{"formula": "monoclinic Cl4Cs3GdI2", "sg": "C2/c, No. 15", "xc": "PBE", "largest atomic moment [μB]": 6.88, "magnetisation [T]": 0.16, "lead of parallel spins over the best other order [meV per magnetic atom]": 0.0}
{"formula": "VFeCo3B5", "sg": "P21/m", "xc": "r2SCAN", "largest atomic moment [μB]": 1.70, "magnetisation [T]": 0.00, "size of the spin polarisation at Fermi level [%]": 0.0, "lead of parallel spins over the best other order [meV per magnetic atom]": -35}
{"formula": "triclinic F6Fe5H3O4", "sg": "P1, No. 1", "xc": "r2SCAN+U", "remark": "the magnetic order is undecided", "largest atomic moment [μB]": 3.89, "magnetisation [T]": 0.00, "lead of parallel spins over the best other order [meV per magnetic atom]": -26}
{"formula": "triclinic iron monoxide", "sg": "P-1, No. 2", "xc": "r2SCAN+U", "largest atomic moment [μB]": 3.38, "magnetisation [T]": 0.00, "lead of parallel spins over the best other order [meV per magnetic atom]": -52, "expt.": "FeO (Fm-3m): ordered moment = 4.03 μB (for Fe, for the composition Fe₀.₉₉O, at 8 K, by neutron diffraction, on a powder)"}
{"formula": "rhombohedral La2MnO6Pd", "sg": "R-3, No. 148", "xc": "r2SCAN+U", "largest atomic moment [μB]": 3.72, "magnetisation [T]": 0.00, "lead of parallel spins over the best other order [meV per magnetic atom]": -8}
{"formula": "cubic AcO6SrTi2", "sg": "Fm-3m, No. 225", "xc": "r2SCAN+U", "largest atomic moment [μB]": 0.36, "magnetisation [T]": 0.09, "size of the spin polarisation at Fermi level [%]": 97, "lead of parallel spins over the best other order [meV per magnetic atom]": 8}
{"formula": "monoclinic BeLi3Mn2P3", "sg": "Cm, No. 8", "xc": "r2SCAN", "largest atomic moment [μB]": 3.73, "magnetisation [T]": 0.00, "lead of parallel spins over the best other order [meV per magnetic atom]": -563}
{"formula": "monoclinic CsNiO2", "sg": "C2/m, No. 12", "xc": "r2SCAN", "remark": "the magnetic order is undecided", "largest atomic moment [μB]": 0.67, "magnetisation [T]": 0.00, "lead of parallel spins over the best other order [meV per magnetic atom]": -1}
{"formula": "monoclinic AgCrF6Li", "sg": "C2/c, No. 15", "xc": "r2SCAN+U", "remark": "the magnetic order is undecided", "largest atomic moment [μB]": 2.20, "magnetisation [T]": 0.22, "lead of parallel spins over the best other order [meV per magnetic atom]": 0.0}
{"formula": "tetragonal Co3CuPt4", "sg": "I4/mmm, No. 139", "xc": "r2SCAN", "remark": "the magnetic order is undecided", "largest atomic moment [μB]": 2.32, "magnetisation [T]": 0.86, "size of the spin polarisation at Fermi level [%]": 49, "lead of parallel spins over the best other order [meV per magnetic atom]": 1}
{"formula": "rhombohedral Fe11Si6Zr2", "sg": "R-3m, No. 166", "xc": "r2SCAN", "largest atomic moment [μB]": 2.86, "magnetisation [T]": 0.00, "size of the spin polarisation at Fermi level [%]": 0.0, "lead of parallel spins over the best other order [meV per magnetic atom]": -59}
{"formula": "tetragonal Ru2SnU2", "sg": "P4/mbm, No. 127", "xc": "r2SCAN", "largest atomic moment [μB]": 1.64, "magnetisation [T]": 0.38, "size of the spin polarisation at Fermi level [%]": 48, "lead of parallel spins over the best other order [meV per magnetic atom]": 21}